Computed values

With DFT (PBEsol), we obtain for a neutral vacant tin site (Vac_Sn) (site 4 of 4) in SnC in R3m, no. 160 (32-atom simulation cell) an average outward breathing displacement of the defect's nearest neighbours of 0.080 Å and a displacement d_max of the most displaced host atom of 0.340 Å.

Calculations on CsCl in Cmmm, no. 65 (biaxially strained by -3% in the (110) plane) with HSE06@PBE yield a calculated widest band gap in the vicinity of the Fermi level of 6.364 eV and a calculated HOMO-LUMO energy gap ΔE_HL of 6.364 eV. When unstrained CsCl (Pm-3m) is measured, the band gap is 8.3 eV.

With DFT (PBEsol), we obtain for SnGeSi(11-20) surface in P3m1, no. 156 (4.2-Å-thick slab passivated with hydrogen) a conduction band minimum below the vacuum level of 3.09 eV.

With PET-MAD-S 1.6 (machine-learned potential), we obtain for SnGeSc2Sb2S8 in C222, no. 21 an average volume per atom of 22.6 Å^3/atom.

With DFT (PBEsol), we obtain for ferroelectric LiTaO3 in R3c, no. 161 an ε(0) of 40.4. Measurements on LiTaO3 (R3c) find a static permittivity of 47 (298 K).

With DFT (PBE), we obtain for Hf2NbTi3C6 in C2/m a unit cell dimension a of 16.44 Å, a b of 3.169 Å and a unit cell dimension c of 5.461 Å.

Calculations on MgCdIn4O8 in F-43m, no. 216 with MACE-MPA-0+D3(BJ) (machine-learned potential) yield an average volume per atom of 13.6 Å^3/atom.

With HSE06@PBE, we obtain for an ultrathin sheet of WMoSeTe3 in P21/m, no. 11 (layer number N = 1) a calculated band gap E_g of 1.61 eV.

With PBE+D3(BJ), we obtain for an ultrathin sheet of VAsO5 in P-1, no. 2 (2 ML) an ionization potential of 8.59 eV.

With DFT (PBEsol), we obtain for LaSbTe(100) surface in P4/nmm, no. 129 (6.5-Å-thick slab) (remark: doubtful) a density of states within about 0.2 eV of the Fermi energy of 0.771 states/eV per atom.

With PET-OMat-S (machine-learned potential), we obtain for Zr3CN2 in Immm, no. 71 a Hill shear modulus of 149.0 GPa and a Young's modulus (Voigt–Reuss–Hill average) of 368.5 GPa.

With DFT (PBEsol), we obtain for an ultrathin sheet of Al3Ga5Te4Se2S2 an average nearest-neighbor distance of 2.459 Å, a thickness d from the bottommost to the topmost atom of 5.143 Å, a unit cell dimension a of 7.740 Å, a b of 13.32 Å, a mean interatomic distance between gallium and its 4 nearest neighbouring atoms of 2.533 Å and a mean interatomic distance between aluminum and its 4 nearest neighbouring atoms of 2.509 Å.

Calculations on ilmenite-type MgGeO3 in R-3, no. 148 with DFT (PBEsol) yield a unit cell dimension a of 4.962 Å, a unit cell dimension c of 13.76 Å, a density of 4.923 g/cm³, an average nearest-neighbor distance of 1.902 Å and a mean interatomic distance between germanium and its 6 nearest neighbouring atoms of 1.916 Å. In the lab, it shows a = 4.932, c = 13.723 Å (ilmenite, 40 K, X-ray powder diffraction) and a density of 4.97 g/cm³ (ilmenite).

With DFT-LDA, we obtain for IrPtGe2(100) surface in Pmn21, no. 31 (3.7-Å-thick slab) a work function φ of 4.99 eV.

With DFT (PBEsol), we obtain for the (001) surface of SrRuO3 in Pnma (11.1 Å film) an E_surf of 1.26 J/m2.

Calculations on La2Ni4Zn3Ge3 in P6/mmm with r2SCAN meta-GGA yield a density of states within about 0.4 eV of the Fermi energy of 0.512 states/eV per atom.